Simulation summary

[r²SCAN] AlMn3B4 (Pmmm, No. 47): theoretical density = 5.47 g/cc, energy relative to competing phases = -9 meV atom⁻¹, energy of cohesion = 5.14 eV/atom, density of states at the Fermi energy = 0.31 per eV per atom
[r²SCAN+rVV10] Mn2Te2Se (C2/c, No. 15): enthalpy of formation = -0.50 eV/atom
[r²SCAN] CuIrTi6 (P4/mmm, No. 123) (remark: the magnetic order is undecided): max. atomic moment = 1.10 μB, magnetization = 0.58 T, absolute spin polarisation at the Fermi level = 6 %, ferromagnetic stabilization energy relative to the lowest competing magnetic order = 0.0 meV per magnetic atom
[PBEsol] V2Ti4Sr5NaN12 (P4mm, No. 99): enthalpy of formation = -1.32 eV/atom
[r²SCAN+DMFT at 600 K with a fixed double counting, paramagnetic] GaCoMn2Hf2 (C2/m, No. 12), double counting: fixed, kelvin: 600: charge gap of the paramagnetic DMFT solution = 0.0 eV, maximum instantaneous local moment along a single axis (DMFT) = 2.30 μB
[r²SCAN+rVV10] TiZnSb2O6 (P1, No. 1): theoretical density = 5.58 g/cc, energy relative to competing phases = 55 meV atom⁻¹, energy of cohesion = 4.95 eV/atom
[r²SCAN+U] MoO5P (P4/n, No. 85): average volume per atom = 11.7 Å^3/atom; vs experiment: MoO5P (Cc): volume = 12.23 Å³/atom (300 K, diffraction)
[r²SCAN+U] Nb10Cu9F60 (I4/m, No. 87): average volume per atom = 24.4 Å^3/atom
[r²SCAN] (010)-oriented IrCrO5 surface (C2, No. 5): surface energy per unit area = 0.73 J/m²
[r²SCAN] MoFeCsO5 (P31, No. 144): G-modulus = 5 GPa, Young's modulus (Y) = 14 GPa
[r²SCAN] TiLi6Si (R-3m, No. 166) (remark: the magnetic order is undecided): magnetic moment = 0.10 μ_B/atom
[r²SCAN] AlMnF7 (Imma, No. 74): theoretical density = 3.21 g/cc, energy relative to competing phases = 34 meV atom⁻¹, energy of cohesion = 4.56 eV/atom
[r²SCAN] AlFeLaGe2 (P3m1, No. 156): enthalpy of formation = -0.40 eV/atom
[r²SCAN] Sr7Ru8O24 (P4/mmm): bulk modulus K = 185 GPa
[r²SCAN] NiCo3Y2 (R-3m, No. 166): G-modulus = 46 GPa, Young's modulus (Y) = 120 GPa
[r²SCAN+rVV10] SnZrHfO5 (R-3m, No. 166): theoretical density = 7.19 g/cc, energy relative to competing phases = 234 meV atom⁻¹, energy of cohesion = 6.80 eV/atom
[r²SCAN] HfWRu (Cmcm): average volume per atom = 17.1 Å^3/atom
[r²SCAN] Pt3Co13 (R3m, No. 160): theoretical density = 11.93 g/cc, energy relative to competing phases = 34 meV atom⁻¹, energy of cohesion = 4.96 eV/atom, density of states at the Fermi energy = 0.66 per eV per atom
[r²SCAN+U] Mg3V7Si5O20 (C2/m): Young's modulus (Y) = 285 GPa
[r²SCAN+U] alpha-MnMoO4-type chromium orthovanadate: magnetic moment = 0.00 μ_B/atom
[r²SCAN] Zr4HfC4 (C2/m, No. 12): calculated energy band gap = 0.00 eV
[r²SCAN+rVV10] Rb2SnO2S (Cmcm): enthalpy of formation = -1.66 eV/atom
[r²SCAN+rVV10] MgCu2SiTe4 (R-3m, No. 166): enthalpy of formation = -0.16 eV/atom
[r²SCAN] Ti2SiO6 (P-1, No. 2): enthalpy of formation = -3.15 eV/atom